DFT results

Within PBE0, BrCl2K3 (P-3m1) (under biaxial strain of +2% in the (0001) plane, other dimensions fixed) is found to have a theoretical E_gap of 6.40 eV. Ge2MgO6Zn (Cm) was studied in MACE-MPA-0 (machine-learned potential), where its formation energy equals -2.00 eV/atom. Within rev-vdW-DF2, TaZrS4 (P2/m) is found to have a mean atomic volume of 20.4 Å³ per atom. Within GGA-PBEsol, Heusler GeMnNi2 (Fm-3m) is found to have a highest spin moment of any atom of 3.222 Bohr magnetons, a shear modulus (VRH average) of 29.32 GPa, a modulus of elasticity (Hill average) of 83.57 GPa and a Voigt-Reuss-Hill Poisson ratio ν_VRH of 0.425. MgZnO2 (Pm) (+2% biaxial strain in the (010) plane) was studied in GLLB-SC, where its harmonic average of the effective mass of holes over crystal directions equals 1.076 m_0. Within PBEsol0, BrCs2I (Fm-3m) (under biaxial strain of +1.6% in the (001) plane) is found to have a theoretical smallest direct gap of 5.694 eV. Ge3N8Si3 (Pm) (under biaxial strain of +2.25% in the (010) plane, other dimensions fixed) was studied in MACE-MPA-0+D3(BJ) (machine-learned potential), where its strain energy per atom equals 18.00 meV/atom and its avg. in-plane stress (+ = tension) equals 10.51 GPa. magnesium gallium indium oxide (MgGaInO4) (Imma) was studied in MACE-MPA-0+D3(BJ) (machine-learned potential), where its mean atomic volume equals 11.7 Å³ per atom. Ta2NbW2C5 (R-3m) was studied in GGA-PBEsol, where its a-axis length equals 3.112 Å, its lattice parameter c equals 38.17 Å, its density equals 13.74 g cm⁻³, its average nearest-neighbor distance ⟨d_NN⟩ equals 2.188 Å, its min. Nb–1NN distance equals 2.228 Å and its maximum distance from Nb to its first-shell neighbors equals 2.228 Å. Al6As5P (Pm) (under biaxial strain of -4.5% in the (001) plane, other dimensions fixed) was studied in LDA, where its electron effective mass equals 0.29 m_0. Within GGA-PBE, magnesium zirconium oxide (MgZr2O5) (Cmcm) (remark: doubtful) is found to have a harmonic average of the effective mass of holes over crystal directions of 1.206 m_0. corundum-type Ga2O3 was studied in GGA-PBE, where its harmonic average of the effective mass of holes over crystal directions equals 1.416 m_0. Experiment gives unstrained LaCo5 (P6/mmm) an ordered moment of 1.76 μB (for Co, 293 K, time-of-flight neutron powder diffraction). Within LDA, the La-Co compound LaCo5 (Cccm) ([010] axis strained by -3.6%, remaining dimensions unchanged) is found to have a highest spin moment of any atom of 1.016 Bohr magnetons and a uniaxial stress σ (positive in tension) of -7.180 GPa. indium gallium telluride (InGaTe3) (P63/mmc) was studied in r²SCAN, where its bulk modulus B_0 equals 45 GPa. Within GGA-PBE, titanium vanadium silicide (TiVSi4) (F222) is found to have a mean atomic volume of 13.4 Å³ per atom. Within GGA-PBE, a two-dimensional (2D) nanosheet of GeS (+1.2% equibiaxial in-plane strain) is found to have an E_vac − E_CBM of 3.31 eV. Within MACE-MPA-0 (machine-learned potential), MnFe (P-6m2) is found to have a lowest q = 0 optical phonon frequency ν_opt (minus sign if imaginary) of 122.6 cm^-1. Within HSE06@PBE, GeO8Si3 (C2) (under biaxial strain of +2% in the (100) plane) is found to have a theoretical E_gap of 6.91 eV. cubic double perovskite AgBr6Cs2In (external pressure of 1.5 GPa) was studied in GGA-PBEsol (remark: without LO-TO splitting), where its ω_max(Γ) equals 189 cm^-1. the Ni-Al compound NiAl2 (I4/mmm) ([001]–[100] shear strain: +2.25%) was studied in PW91 (remark: without LO-TO splitting), where its ω_max(Γ) equals 452 cm^-1. NbMo2 (Fmmm) was studied in vdW-DF-cx, where its mean atomic volume equals 16.1 Å³ per atom. Within SCAN, O6Si2Ti (C2) is found to have a theoretical smallest direct gap of 4.794 eV. Within LDA, SSeSn2 (Amm2) (under biaxial strain of -2% in the (001) plane) is found to have a mean atomic volume of 22.9 Å³ per atom. Measurements on unstrained Ba2NbO6Y (Fm-3m) find a static permittivity of 29 (ceramic, 300 K, at 4.9 GHz). cubic double perovskite Ba2NbO6Y (lattice fixed to that of Ba2ScNbO6) was studied in GGA-PBE, where its static relative permittivity equals 41.9.